CaSn₄Se₅ (R-3m) | r2SCAN+rVV10 | total magnetic moment per atom 0.0 μB per atom
Mo3Tc2Si3 (I4/m) | r2SCAN meta-GGA | volume per atom 14 Å^3/atom
Ca₄CrTiV₂O₁₂ (P-1) | HSE06, on the structure from r2SCAN+U | optical dielectric constant 5.69
AgVO₃ (R3c), (10-14) surface | r2SCAN+rVV10 | surface formation energy 0.7 J/m^2
CaB₂O₄ (P6/mcc) | an optimally tuned hybrid | calculated electronic band gap 9.1 eV
Mn₃NbO₈ (P2), wavelength: 193 | HSE06 hybrid DFT | 193 nm refractive index calculated with the HSE06 hybrid functional 2.10 | double refraction at 193 nm calculated from HSE06 hybrid-functional bands 0.294
LiSn₂S₄ (Fd-3m), element: Sn | r2SCAN meta-GGA | mean Sn 3d5/2 core-level shift due to screening -0.29 eV
HfTa₂Sb (P4₂/mmc) | r2SCAN meta-GGA | formation energy -0.2 eV/atom
GeSiO₄ (Cmmm), (100) surface | r2SCAN meta-GGA | surface formation energy 1.3 J/m^2
TlI3 (P-3c1), (10-13) surface | r2SCAN+rVV10 (remark: perhaps lowered by a distortion) | surface formation energy 0.3 J/m^2
triclinic perovskite BiNiO₃, temperature: 300 | Boltzmann equation in r2SCAN+U | mode-averaged phonon linewidth normalized by frequency at 300 K in r2SCAN with a Hubbard U correction 2.8 % | coherence fraction κ_C/κ_L at 300 K (r2SCAN+U, BTE) 12.20 %
NbMoTcS6 (P1) | HSE06+D3 | total magnetic moment per atom 0.0 μB per atom
Y₂Fe₁₅Ga₂ (R-3m) | r2SCAN meta-GGA | volume per atom 14 Å^3/atom
LiMg₂Nb₃B₁₂ (P6/mmm), (0001) surface | r2SCAN meta-GGA | surface formation energy 1.5 J/m^2
Hf2CBr2 (P-3m1) | r2SCAN+D4 | volume per atom 20 Å^3/atom
Pr8YGa (P-3m1) | r2SCAN meta-GGA | formation energy -0.1 eV/atom
IrPdGe (Pnma) | r2SCAN meta-GGA | rigidity modulus 47 GPa | Young's modulus of elasticity 129 GPa
Sn₈Ge (P1) | r2SCAN meta-GGA | total magnetic moment per atom 0.0 μB per atom
Pt₂HfO₆ (Pnnm) | r2SCAN meta-GGA | rigidity modulus 98 GPa | Young's modulus of elasticity 258 GPa
GaAlF₆ (R-3), temperature: 300, mass of: Ga, mass: 27.0 | Boltzmann equation in r2SCAN, with Ga's mass set to 27 | κ_l,avg (300 K, BTE, r2SCAN, mass of one element modified) 14.94 W/m·K | lattice thermal conductivity along the most conductive direction at 300 K (BTE, r2SCAN, atomic mass of one element changed) 18.90 W/m·K | κ_lat along the lowest-conductivity axis (T = 300 K, BTE, r²SCAN, mass of one atomic species changed) 12.96 W/m·K | ratio of κ_ph along the most conductive direction to that along the least conductive at 300 K with one element assigned a different mass (Boltzmann transport, r²SCAN meta-GGA) 1.46 | isotopically pure average lattice thermal conductivity at 300 K (r2SCAN, BTE, one element's mass changed) 14.95 W/m·K | average phonon linewidth-to-frequency ratio at 300 K from the r2SCAN Boltzmann transport equation with the mass of one element modified 1.25 %
Rb4Cu2HgO4 (Pmna) | Boltzmann equation in r2SCAN+U | coherence fraction κ_C/κ_L at 300 K (r2SCAN+U, BTE) 52.00 % | average phonon linewidth-to-frequency ratio at 300 K from the Boltzmann transport equation with r2SCAN+U 8.00 %
Ca₂AuP (P2₁/m), temperature: 300 | Boltzmann equation in PET-MAD, on a structure that the potential relaxed and DFT didn't | proportion of lattice thermal conductivity due to interband phonon tunnelling at 300 K (Boltzmann transport, machine-learned interatomic potential) 7.34 % | fractional four-phonon scattering rate Γ_4/Γ_tot of heat-carrying phonons at 300 K from the Boltzmann transport equation (BTE) using an ML interatomic potential 9.3 % | phonon mean-free-path at a normalised accumulated thermal conductivity of 0.5 at 300 K (Peierls–Boltzmann equation, ML interatomic potential) 35.5 nm | a-axis lattice thermal conductivity at 300 K (BTE, machine-learned potential) 2.27 W/m·K | phononic thermal conductivity κ_ph parallel to the crystallographic b axis at 300 K from the BTE with a machine learning potential (MLP) 2.36 W/m·K | lattice thermal conductivity κ_L in the c direction at 300 K from the phonon BTE with a machine learning interatomic potential 2.13 W/m·K
LiHf₂ZrN₄ (P4/mmm) | r2SCAN meta-GGA | calculated electronic band gap 0.0 eV
Hf₂TaN₂ (R3m) | DFT (PBEsol) | formation energy -1.4 eV/atom
Cu3Mn3S8 (R-3m) | Meep, on r2SCAN | wire-grid polarisation extinction ratio for 365 nm light 18.3 dB | wire-grid polarizer transmittance at 365 nm 64 %
ZrSe2S (P21/m), carriers: both | HSE06 hybrid DFT | minimum vertical separation between the two highest valence bands near the VBM (HSE06) 0.04 eV | HSE06 contrast between electron and hole directions 85.9 | larger of the average electron and hole effective masses in HSE06 1.31 m_e
CdFe₂F₆ (P4₂/mnm), temperature: 300, grain: 50 | Boltzmann equation in r2SCAN+U | average phonon linewidth-to-frequency ratio at 300 K from the Boltzmann transport equation with r2SCAN+U 4.40 % | coherence fraction κ_C/κ_L at 300 K (r2SCAN+U, BTE) 15.02 %
Cs₂₈HgZn₇P₁₄ (R-3) | r2SCAN meta-GGA | Debye velocity v_D 1.44 km/s | maximum speed of sound in any direction 2.95 km/s | minimum acoustic velocity v_min over all propagation directions 1.05 km/s | longitudinal acoustic impedance of the polycrystalline aggregate 9.3 MRayl | minimum lattice thermal conductivity at 300 K (Cahill model) 0.23 W/m·K
1T'''-MoS₂ | DD-RSH-CAM with spin-orbit coupling | calculated electronic band gap 0.8 eV
W₂TeSeS₂ (Amm2) | r2SCAN+rVV10 | total magnetic moment per atom 0.0 μB per atom
CrTaO₄ (P2/c) | r2SCAN meta-GGA | bulk modulus B 225 GPa [lab value: CrTaO4 (alloy, P42/mnm): bulk modulus 181 GPa]
HfNbO₃N (P2₁) | HSE06 hybrid DFT | total magnetic moment per atom 0.0 μB per atom